Simulation summary

- Y2PtZn (space group Amm2): PBEsol resistivity ρ at 300 K 39.3 μΩ·cm
- WMoN$_{2}$ (space group Amm2, #38): mTASK calculated electronic band gap 0.00 eV
- WCu5 (space group C2/m): r2SCAN (remark: without LO-TO splitting) maximum zone-center phonon frequency (no LO-TO splitting) 259 cm-1
- Hf$_{2}$NiSn$_{3}$ (space group R-3m, #166): PET-OMat-S (machine-learned potential) (remark: without LO-TO splitting) maximum zone-center phonon frequency (no LO-TO splitting) 251 cm-1
- HgZn$_{2}$SeTe$_{2}$ (space group Imm2, #44): HSE06 cell parameter a 4.330 Å, lattice parameter b 4.355 Å, lattice parameter c 18.47 Å, ρ$_{calc}$ 6.346 g/cm³, average nearest-neighbor distance 2.617 Å, average distance from Hg to its 4 nearest neighbors 2.745 Å
- KAsF$_{6}$ (space group R-3, #148): PBEsol volume 14.6 Å^3/atom; vs experiment: volume = 14.17 Å³/atom (291 K, diffraction)
- HfNb3C4 (space group Cmmm): r2SCAN+D3(BJ) density of electronic states g(E) within roughly 0.2 eV on either side of the Fermi level 0.336 states/eV per atom
- D019 MoCo$_{3}$: PBEsol+DMFT long-time d-shell moment in the paramagnet (maximum over sites) 0.260 Bohr magnetons, largest instantaneous d-shell magnetic moment 1.770 Bohr magnetons, quasi-particle mass in units of the bare band mass 1.566
- MgZr$_{3}$ (space group P-6m2, #187): EAM (force field) isotropic shear modulus μ (Hill approximation) 31.90 GPa, VRH Young's modulus 85.84 GPa, second-order elastic constant C$_{11}$ 131.7 GPa, second-order elastic constant C$_{12}$ 81.81 GPa, second-order elastic constant C$_{13}$ 58.24 GPa, second-order elastic constant C$_{33}$ 173.5 GPa
- Nb$_{3}$TiC$_{2}$Ge$_{2}$ (space group P3m1, #156): r2SCAN E$_{form}$ -0.69 eV atom⁻¹
- BaCaAu$_{4}$Si$_{4}$ (space group Cmmm, #65): HSE06 E$_{form}$ -0.43 eV atom⁻¹
- GaScN$_{2}$ (space group C2/m, #12): HISS calculated min. direct gap 3.209 eV
- Cs$_{2}$SrCdBi$_{2}$ (space group P-4m2, #115): PBEsol E$_{form}$ -0.57 eV atom⁻¹
- ordered In₀.₂₅Ga₀.₂₅Al₀.₅Sb (space group P3m1): r2SCAN volume 30.7 Å^3/atom
- TeSe3O12 (space group P2), +4.5% shear strain between [001] and [010]: RS-DDH+SOC calculated min. direct gap 3.353 eV
- TiZrB$_{2}$ (space group Amm2, #38), on the lattice of TiTaB2: LDA density of electronic states g(E) within roughly 0.2 eV on either side of the Fermi level 0.694 states/eV per atom, ⟨v$_{F}$⟩ 3.257 10⁵ m/s
- MgAl$_{2}$SiO$_{6}$ (space group R-3, #148): r2SCAN static dielectric constant ε$_{0}$ 9.5
- Ba$_{2}$CdH$_{6}$ (space group Fm-3m, #225): vdW-DF3-opt2 E$_{form}$ -0.36 eV atom⁻¹
- Ba2La2O2S3 (space group C2/m): vdW-DF E$_{form}$ -2.85 eV atom⁻¹
- Sc2AgSn (space group Fm-3m): PET-OMat-S (machine-learned potential) bulk modulus 75 GPa
- FeB (space group P-6m2, #187), +0.75% biaxial strain in the (11-20) plane: r2SCAN density of electronic states g(E) within roughly 0.2 eV on either side of the Fermi level 0.410 states/eV per atom, ⟨v$_{F}$⟩ 3.879 10⁵ m/s, strain-induced change in total energy 1.789 meV atom⁻¹, mean biaxial stress (tension positive) 4.721 GPa
- Hf$_{2}$MoAg (space group P4/mmm, #123): r2SCAN density of electronic states g(E) within roughly 0.2 eV on either side of the Fermi level 0.749 states/eV per atom, ⟨v$_{F}$⟩ 4.349 10⁵ m/s, isotropically averaged Drude plasma energy 4.761 eV, Drude plasma frequency for light polarized in the basal plane 4.617 eV, intraband plasma frequency ω$_{p}$ (E ∥ c) 5.039 eV, product of resistivity and electron mean free path, averaged over directions 10.97 10⁻¹⁶ Ω m²
- MoCu$_{2}$Ag (space group P4/mmm, #123): HSE06 density of electronic states g(E) within roughly 0.2 eV on either side of the Fermi level 0.353 states/eV per atom, ⟨v$_{F}$⟩ 5.916 10⁵ m/s
- Ag$_{3}$TaSSe$_{3}$ (space group R3m, #160), -2.25% biaxial strain in the (0001) plane, other dimensions held: PBEsol strain-induced change in total energy 5.397 meV atom⁻¹, mean biaxial stress (tension positive) -1.377 GPa
- Mg$_{2}$Cd$_{3}$S$_{3}$Te$_{2}$ (space group R3m, #160): HSE06 volume 28.3 Å^3/atom
- Ti$_{3}$Ni$_{2}$Ga (space group P4/mmm, #123): PBEsol E$_{form}$ -0.42 eV atom⁻¹
- MgCd$_{3}$SeTe$_{3}$ (space group Amm2, #38): LDA harmonic mean of the directional hole effective masses 0.200 m_0, isotropic shear modulus μ (Hill approximation) 14.59 GPa, VRH Young's modulus 39.61 GPa, Poisson's ratio (Hill) 0.358, speed of sound (longitudinal, polycrystalline) 3.468 km/s, isotropic aggregate V$_{S}$ 1.632 km/s
- ZrPd$_{3}$B (space group Pm-3m, #221): r2SCAN volume 15.0 Å^3/atom
- H$_{2}$GaCl$_{5}$ (space group P1, #1): rVV10 lowest Γ-point phonon frequency excluding acoustic modes (imaginary reported as negative) 49.84 cm-1
- Ge$_{6}$S$_{2}$Te$_{3}$Se (space group Cm, #8): PET-MAD-S 1.6 (machine-learned potential) E$_{form}$ -0.09 eV atom⁻¹
- V$_{2}$WMo (space group Fm-3m, #225), on the lattice of Ta2WMo: r2SCAN average nearest-neighbor distance 2.790 Å, average V-site bond length (8 nearest neighbors) 2.790 Å
- Fe2Co (space group I4/mmm), at 4 GPa: PBEsol net magnetization 2.29 Bohr magnetons per atom